[HSE06@PBE] MgZn2O3 in I-4m2, neutral Mg-on-Zn antisite, under -2.4% of biaxial strain in the (001) plane, 30-atom cell: calculated widest band gap in the vicinity of the Fermi level = 3.413 eV, calculated energy gap between occupied and unoccupied states = 3.413 eV [observed: MgZn2O3 (alloy, P63mc): band gap 3.99 eV (film, optical transmission)]
[DFT (PBE)] hexagonal diamond Si, (101̄0) face, 13.3 Å film with H-terminated surfaces: CBM depth below vacuum = 3.66 eV
[DFT (PBEsol)] NiPd, (110) slab, approximately 8 Å thick, {100} in cubic notation: work function Φ = 5.09 eV
[DFT (r2SCAN)] WSSe in No. 164, two-dimensional crystal, layer count 1 (remark: doubtful): ionisation energy = 5.94 eV
[vdW-DF-cx] SeS in No. 5: Voigt–Reuss–Hill shear modulus = 19.28 GPa, aggregate Young's modulus Y (VRH) = 48.02 GPa, ν_H = 0.245, longitudinal sound velocity v_l (polycrystalline) = 3.738 km/s, polycrystalline transverse sound velocity = 2.171 km/s, elastic Debye temperature θ_D = 253.9 K
[DFT (PBE)] SrAl₄ in No. 139, (100) face, 4.4 Å thick: work function Φ = 3.27 eV [observed: SrAl4 (body-centred tetragonal, I4/mmm): work function 3.05 eV (film, (001) face, UPS secondary electron cutoff)]
[DFT (PBE)] TiSi in No. 65: cell volume per atom = 14.6 Å^3/atom
[DFT (PBEsol)] Cd2SSe in R-3m, (11-20) surface, 7.8 Å film: surface formation energy = 0.57 J/m2
[DFT (PBE)] Li₃As in No. 225, (110) face, 10.8 Å thick: ionisation energy = 3.99 eV
[WC] ordered AlAs₀.₂₅Sb₀.₇₅ in No. 215: harmonic average of the effective mass of holes over crystal directions = 0.175 m_0
[DFT (LDA)] Ga2PAs in P3m1, (11-20) surface, 3.9 Å film: ionisation energy = 5.72 eV
[DFT (PBE)] ScInGa₂O₆ in No. 164, (101̄0) face, 8.6 Å thick: CBM depth below vacuum = 4.54 eV
[PET-OMat-S+D3(BJ) (machine-learned potential)] C, N substituting for C in a sheet, 1 in 32: substitution energy E_sub = 0.19 eV
[DFT (r2SCAN)] t-HfO₂, (100) face, 3.6 Å thick: CBM depth below vacuum = 2.14 eV [observed: HfO2 (phase not stated): electron affinity 2.5 eV]
[RPBE] TiAl3O6 in R3 (remark: doubtful): electronic DOS in a window of about ±0.4 eV centered on the Fermi energy = 0.309 states/eV per atom, spin polarization around the Fermi energy = 99.06 %
[B3LYP] sinoite (Si₂N₂O), neutral vacant nitrogen site, calculated in a cell of 30 atoms: calculated energy gap between occupied and unoccupied states = 2.137 eV, net magnetic moment of the simulation cell (spin only) = 1 μ_B, maximum local spin moment = 0.055 μ_B
[LAK] wurtzite AlN in P63mc, (11-20) surface, 11.0 Å film (remark: doubtful: it includes the strain energy of another functional's geometry): surface formation energy = 2.43 J/m2
[PBE+D3(BJ)] Hf₂SSe₂Te in No. 156, substitutional antimony impurity at the tellurium site, 1 in every 4 substituted: electronic DOS in a window of about ±0.4 eV centered on the Fermi energy = 0.245 states/eV per atom
[r²SCAN+rVV10] In₃GaN₃As in No. 8, ε_biaxial = +1%, strain plane (112̄0) in the ordered-cell basis: calculated energy gap between occupied and unoccupied states = 0.000 eV
[PET-OMAD-S (machine-learned potential)] BaMg₂P₂ in No. 164, (112̄0) face, 11.0 Å thick: surface formation energy = 0.79 J/m2
[rev-vdW-DF2] ordered AlP₀.₇₅As₀.₂₅ in No. 8, (010) face, 9.8 Å thick: calculated band gap = 0.94 eV
[DFT (PBE)] Hf₃WO₈ in No. 1: cell volume per atom = 11.5 Å^3/atom
[DFT (PBE)] Ga₃AlAs₃Sb in No. 156, (112̄0) face, 10.3 Å thick: surface formation energy = 0.45 J/m2
[DFT (r2SCAN)] InAlSbAs in No. 31: enthalpy of formation = -0.36 eV per atom